Calculated properties

When LiScGeS4 [Pnma] is calculated with r2SCAN+rVV10, the volume is 21 Å³ per atom.
When CrRhAs (P-62m) is measured, the ordered moment is 2.21 μB (for Cr, 3.5 K, neutron powder diffraction). We ran r2SCAN meta-GGA on CrRhAs [P-62m] and found that its largest atomic moment is 3.42 μB, its magnetisation is 0.00 T, its size of the spin polarisation at Fermi level is 0.00 % and its lead of parallel spins over the best other order is -14 meV per magnetic atom.
We ran r2SCAN+rVV10 on trigonal MnAuNbS4 [P3m1] and found that its density is 6.08 g/cm³, its energy above competing phases is 9 meV/atom, its cohesive energy is 4.65 eV/atom and its states at Fermi level is 0.15 per eV per atom.
We ran r2SCAN meta-GGA on trigonal GeRuO3 [P-3m1] and found that its energy of formation is -1.2 eV per atom.
We ran r2SCAN meta-GGA on Z-phase CrTaN [P4/nmm] and found that its largest atomic moment is 0.89 μB, its magnetisation is 0.00 T, its size of the spin polarisation at Fermi level is 0.00 % and its lead of parallel spins over the best other order is -10.2 meV per magnetic atom.
We ran r2SCAN+rVV10 on monoclinic YBiO [P2/m] and found that its energy of formation is -2.4 eV per atom.
When the (101) surface plane of orthorhombic NbPO5 [C2221] is calculated with r2SCAN meta-GGA, the surface energy is 0.2 J/m².
We ran HSE06 hybrid DFT on orthorhombic CaBe3O4 [Ama2] and found that its Young's modulus in HSE06 is 176 GPa, its shear modulus in HSE06 is 68 GPa, its bulk modulus in HSE06 is 139 GPa and its Young's modulus over density is 61.9 GPa cm³/g.
We ran r2SCAN+rVV10 on monoclinic Ru3S5F2 [P21] and found that its largest atomic moment is 1.07 μB, its magnetisation is 0.00 T, its size of the spin polarisation at Fermi level is 0.00 % and its lead of parallel spins over the best other order is -13 meV per magnetic atom.
We ran r2SCAN+rVV10 on Bi2SnTe5 [P-3m1] and found that its density is 7.17 g/cm³, its energy above competing phases is 16 meV/atom and its cohesive energy is 2.86 eV/atom.
We ran r2SCAN+rVV10 on monoclinic Y2PtSe4 [P21/c] and found that its volume is 23 Å³ per atom.
When orthorhombic VTe2 [Pnnm] is calculated with HSE06 hybrid DFT, the calculated band gap is 0.8 eV.
When HfTiTa4Nb4Se16 [P3m1] is calculated with optB88-vdW, the energy of formation is -1.0 eV per atom.
We ran r2SCAN+rVV10 on triclinic La2SbO5 [P-1] and found that its density is 6.17 g/cm³, its energy above competing phases is 84 meV/atom and its cohesive energy is 6.16 eV/atom.
We ran PET-MAD, harmonic, on a structure that the potential relaxed and DFT didn't on Ga2TiS5 [P21/m] and found that its lowest optical phonon at Γ (negative if imaginary) by a learned potential is 6 cm⁻¹, its highest phonon at Γ without the LO shift by a learned potential is 434 cm⁻¹, its lowest phonon among the waves that double the cell (negative if imaginary) by a learned potential is -12 cm⁻¹, its most imaginary phonon (negative, or 0 if there is none) by a learned potential is -12 cm⁻¹ and its top of the phonon spectrum by a learned potential is 434 cm⁻¹.
We ran r2SCAN meta-GGA on ZrTiMn4 [P63mc] and found that its density is 6.41 g/cm³, its energy above competing phases is 4 meV/atom, its cohesive energy is 4.03 eV/atom and its states at Fermi level is 0.56 per eV per atom.
We ran r2SCAN meta-GGA on Rh(BF4)F2 [P21/m] and found that its volume is 14 Å³ per atom.
When tetragonal Ti4Co8Sn3Si [I4/mmm] is calculated with r2SCAN meta-GGA, the density is 8.16 g/cm³, the energy above competing phases is 10 meV/atom, the cohesive energy is 4.88 eV/atom and the states at Fermi level is 0.20 per eV per atom.
We ran r2SCAN+U on monoclinic LiBa2Ti5O13 [Cm] and found that its density is 4.44 g/cm³ and its energy above competing phases is 85 meV/atom.
We ran r2SCAN meta-GGA on monoclinic Y2TiN2 [P21/m] and found that its volume is 16 Å³ per atom.
When triclinic Gd3CuO6 [P-1] is calculated with r2SCAN+U, the shear modulus is 59 GPa and the Young's modulus is 155 GPa.
We ran r2SCAN+DMFT at 600 K with a fixed double counting, paramagnetic on NiPd9Sn2 [P-3m1] (double counting: fixed, bands: r2scan, kelvin: 600) and found that its paramagnet's gap by DMFT is 0.0 eV, its paramagnet's largest lasting local moment along one axis by DMFT is 0.70 μB and its largest instantaneous local moment along one axis by DMFT is 1.04 μB.
When hexagonal Fe2Al2Si3 [P63/mmc] is calculated with r2SCAN meta-GGA, the volume is 13 Å³ per atom.
When tetragonal SrLa2CuO5 [P4/mbm] is calculated with r2SCAN meta-GGA (remark: the magnetic order is undecided), the largest atomic moment is 0.61 μB, the magnetisation is 0.00 T and the lead of parallel spins over the best other order is 0.0 meV per magnetic atom.